DFT results

Compound, Symmetry, System, observed, Method, Remark, Atomic volume [Å^3/atom]
Ti2NiPd5, I4/mmm, -, -, PET-OMat-S (machine-learned potential), -, 15
TiPTe, Immm, -, -, HSE06 hybrid DFT, -, 18
Rb2TlI3, Immm, -, -, HSE06 hybrid DFT, -, 49
VPt2, Cmcm, -, VPt2 (Immm): volume 14.39 Å³/atom (diffraction), DFT (PBEsol), -, 14
Pd2Tl3, P-3m1, -, -, DFT (PBEsol), -, 22
MgAu3In2, P-3m1, -, -, DFT (PBEsol), doubtful: it relaxed to a cell whose proportions differ from the given one's by over 8%, 19
alpha-WCl6, -, pressure: 8 GPa, WCl6 (R-3) at ambient pressure: volume 25.50 Å³/atom (diffraction), DFT-LDA, -, 19
Ba2GeTe2F2, P-4m2, -, -, HSE06 hybrid DFT, -, 29
SnPbS2, R-3m, -, -, DFT (PBEsol), -, 25
ordered In0.375Ga0.625Se0.625S0.375, P3m1, -, -, PET-MAD-S 1.6+D3(BJ) (machine-learned potential), -, 25
CsCl-type LiPd, Pm-3m, +2% equibiaxial strain in (111), unstrained LiPd (Pm-3m): volume 13.31 Å³/atom (diffraction), DFT (PBEsol), -, 13
A15 Ta3Sn, -, -, volume 18.36 Å³/atom (diffraction), vdW-DF3-opt1, -, 18
AlB2As3, P3m1, -, -, DFT-LDA, -, 16
PbGe12Si3, P3m1, -, -, HISS, -, 23
In2PAs, P3m1, -, -, r2SCAN meta-GGA, -, 27
Heusler ScCu2In, Fm-3m, +2% biaxial strain in the (001) plane, unstrained ScCu2In (Fm-3m): volume 16.09 Å³/atom (diffraction), MS-PBEl, -, 16
Ca4P2IBr, P2/m, -, -, DFT (PBEsol), -, 28
LiCu3TiTe4, P-43m, -, -, WC, -, 24
AgVGe, P4/nmm, -, -, DFT (PBEsol), -, 16
TiNb2Si2C5, P3m1, -, -, MS-PBEl, -, 12
ordered Mg0.5Hg0.5Te0.75Se0.25, Cm, -, -, r2SCAN meta-GGA, -, 33
BaSrAg2S2Se, Cm, -, -, WC, -, 26
Ba2Co2OSe2F2, I4/mmm, -, -, SevenNet-l3i5 (machine-learned potential), -, 19
Mg3MoP4, Pmn21, +0.5% [100] uniaxial strain, -, PET-OMAD-S (machine-learned potential), -, 23